Calculated properties

formula, space group, system, theory, remark, formation energy per atom [eV per atom], experiment
Fe2AgCo, Cmmm, -, DFT-PBEsol, -, 0.3, -
Pd4Ni3Ga7, R3, -, DFT-PBE, -, -0.5, -
SrAl2Si2, P-3m1, -, DFT-r2SCAN, doubtful: it includes the strain energy of another functional's geometry, -0.4, -
alpha-Al2O3, -, -, DFT-PBEsol, -, -3.1, "formation enthalpy = -3.4612 eV/atom (corundum (α), 298 K)"
Eu2Co12Ni3Cd2, R-3m, -, PBE+U, -, 0.1, -
SrMnSi2, I4/mmm, -, DFT-PBE, -, -0.2, -
TiWCN, P3, -, WC, doubtful: it includes the strain energy of another functional's geometry, -0.6, -
beta-Si3N4, P6_3/m, relaxed from P63/m, vdW-DF2, -, -1.2, "formation enthalpy = -828 kJ/mol (powder, 298.15 K, fluorine combustion calorimetry)"
ordered In0.75Ga0.25Sb0.25As0.75, R3m, -, DFT-PBE, -, -0.2, -
Cs2FI, P4/mbm, -, DFT-PBEsol, -, -2.1, -
CsLaSi4, Pmmm, -, PET-MAD-S 1.6 (machine-learned potential), -, -0.3, -
AuCu2AsS4, P-42m, -, DFT-PBEsol, -, -0.1, -
zinc-blende CdO, -, -, DFT-r2SCAN, -, -1.2, "CdO (Fm-3m): formation enthalpy = -258.4 kJ/mol (298 K, Kubaschewski thermochemical tables)"
Ag2Ga, P-62m, -, DFT-r2SCAN, -, 0.0, -
Zr9W3MoCo, P63/mmc, -, DFT-PBE, -, -0.1, -
Li2TiMoO6, P4/mmm, -, DFT-PBE, -, -2.2, -